Computed values

## monoclinic ordered In0.5Al0.5As0.5Sb0.5 (P21/m, No. 11)
HSE results
atomic volume: 24.1 Å3/atom

## YNiSb (F-43m), -1.6% biaxial strain in the (001) plane
GGA-PBEsol results
atomic volume: 20.0 Å3/atom
lab value: unstrained YNiSb (F-43m): volume = 20.96 Å³/atom (diffraction)

## Fe2Ni (Immm), -1% biaxial strain in the (010) plane
MACE-MPA-0 (machine-learned potential) results
atomic volume: 11.4 Å3/atom

## orthorhombic fluorine (Cmce, No. 64), P = 2 GPa
r²SCAN+D3(BJ) results
atomic volume: 11.9 Å3/atom

## triclinic C9H5F3MoO3 (P1, No. 1), P = 2 GPa
rVV10 results
atomic volume: 10.6 Å3/atom
lab value: C9H5F3MoO3 (P1) at ambient pressure: volume = 12.06 Å³/atom (123 K, diffraction)

## La5As4Bi (I4/mmm), -3% uniaxial strain along [110]
SevenNet-0 (machine-learned potential) results
atomic volume: 30.5 Å3/atom

## orthorhombic Co5PtAl6 (Cmmm, No. 65)
r²SCAN results
atomic volume: 11.9 Å3/atom

## cubic LaIrSi (P213, No. 198)
GGA-PBEsol results
atomic volume: 21.4 Å3/atom
lab value: volume = 21.47 Å³/atom (diffraction)

## tetragonal MnMgGe (I4mm, No. 107)
SCAN+rVV10 results
atomic volume: 16.3 Å3/atom
lab value: MnMgGe (P4/nmm): volume = 17.14 Å³/atom (diffraction)

## Sc2Ni2Zn (Immm), at 6 GPa
SevenNet-0 (machine-learned potential) results
atomic volume: 15.3 Å3/atom

## rhombohedral Sc4SeS2 (R-3m, No. 166)
rev-vdW-DF2 results
atomic volume: 19.5 Å3/atom

## VCo5Al2 (R-3m)
MACE-MPA-0 (machine-learned potential) results
atomic volume: 11.6 Å3/atom

## monoclinic ordered Sn0.5Si0.5Sb0.25P0.25As0.5 (C2, No. 5)
r²SCAN results
atomic volume: 25.1 Å3/atom

## cubic Mn2CuPb (F-43m, No. 216)
r²SCAN results
atomic volume: 16.7 Å3/atom

## Li (Im-3m)
r²SCAN results
atomic volume: 21.0 Å3/atom
lab value: volume = 21.05 Å³/atom (20 K, diffraction)

## triclinic KPH (P1, No. 1), -1.5% uniaxial strain parallel to [100]
PET-OMat-S (machine-learned potential) results
atomic volume: 26.1 Å3/atom

## tetragonal Co8Ga (I4/mmm, No. 139)
MACE-MPA-0 (machine-learned potential) results
atomic volume: 11.3 Å3/atom

## Ta7Co (Pm-3), -0.75% biaxial strain in the (001) plane
EAM (force field) results
atomic volume: 17.5 Å3/atom

## tetragonal Ba2Cu2AsSbF2 (P4mm, No. 99)
r²SCAN results
atomic volume: 21.7 Å3/atom

## triclinic C30H32N2O2 (P-1, No. 2), P = 4 GPa
rVV10 results
remark: doubtful: the cell isn't fully relaxed
atomic volume: 7.2 Å3/atom
lab value: C30H32N2O2 (P-1) at ambient pressure: volume = 9.14 Å³/atom (293 K, diffraction)

## monoclinic Y2CoIr2Rh (C2/m, No. 12)
MACE-MPA-0 (machine-learned potential) results
atomic volume: 17.6 Å3/atom

## trigonal Nb3TiSi2Sn2 (P3m1, No. 156)
GGA-PBEsol results
atomic volume: 18.6 Å3/atom

## Ni5Pd (P4/mmm)
PET-OMat-S (machine-learned potential) results
atomic volume: 11.6 Å3/atom

## orthorhombic AlTa3 (Immm, No. 71)
GGA-PBEsol results
atomic volume: 17.3 Å3/atom

## TiVCu (Cmmm)
r²SCAN results
atomic volume: 13.8 Å3/atom

## TiTa2NiAl8 (Fmmm), Fmmm order with 100% unlike pairs
GGA-PBEsol results
atomic volume: 15.2 Å3/atom

## HgPb4SSe4 (R3m)
PET-MAD-S 1.6 (machine-learned potential) results
atomic volume: 36.3 Å3/atom

## rhombohedral SbBS (R-3m, No. 166)
rVV10 results
atomic volume: 18.3 Å3/atom

## Cr3Ge (Pm-3n), -4.5% biaxial strain in the (111) plane
PET-OMAD-S (machine-learned potential) results
atomic volume: 11.0 Å3/atom

## tetragonal Ti2Zr2O (P4/mmm, No. 123), -1.6% isotropic strain within the (110) plane
GGA-PBEsol results
atomic volume: 15.9 Å3/atom

## tetragonal ordered GaP0.5As0.5 (P4/mmm, No. 123)
r²SCAN+D3(BJ) results
atomic volume: 17.6 Å3/atom

## hexagonal Hf3Ta3GeSi2 (P-62m, No. 189)
r²SCAN results
atomic volume: 17.7 Å3/atom